DFT results

- ordered Pt2Ge1.5Si1.5 (space group P-6m2, no. 187), +2% axial strain in the [11-20] direction: PBE density of states within about 0.2 eV of the Fermi energy 0.354 states/eV per atom, energy relative to the unstrained structure 1.405 meV atom⁻¹, tension-positive uniaxial stress 1.542 GPa
- AlN (space group Fm-3m): LDA E − EWZ 97.80 meV atom⁻¹
- Pb3SSe2 (space group P-3m1): MACE-MPA-0 (machine-learned potential) formation enthalpy -0.6 eV per atom
- NiCo3Si8 (space group C2/m, no. 12), +1% biaxial (001) strain at constant perpendicular cell length: PBEsol calculated electronic band gap 0.0 eV
- Lu2GeSiO7 (space group Pm, no. 6): SevenNet-0 (machine-learned potential) (remark: without LO-TO splitting) highest phonon wavenumber at q = 0 (without LO–TO splitting) 964 cm-1
- La2AgInSb4 (space group P-4m2): PBE calculated electronic band gap 0.0 eV
- HgCd2S3 (space group Imm2, no. 44), -2.25% biaxial (001) strain at constant perpendicular cell length: Stillinger-Weber (force field) frequency of the lowest Γ-point optical mode (negative values denote imaginary frequencies) 86.68 cm-1
- HgTe (mercury telluride) (space group I-4m2, no. 119): r²SCAN average volume per atom 36 Å³/atom [experiment: HgTe (F-43m): volume = 33.50 Å³/atom (diffraction)]
- NiPdCoMn (space group Pmm2, no. 25), +4.5% biaxial strain parallel to (001): r²SCAN density of states within about 0.2 eV of the Fermi energy 0.487 states/eV per atom, average Fermi velocity 4.859 10⁵ m/s, spin polarization ratio near the Fermi energy -40.94 %, maximum spin magnetic moment on a single atom 3.815 μB
- CsNaSeO4 (space group P-3m1): PBEsol average volume per atom 18 Å³/atom
- SnZr3Ba4O12 (space group P4/mmm, no. 123), +1% biaxial strain parallel to (001): r²SCAN calculated lowest direct bandgap 3.644 eV
- PtPdSi2 (space group Cc): LDA formation enthalpy -0.7 eV per atom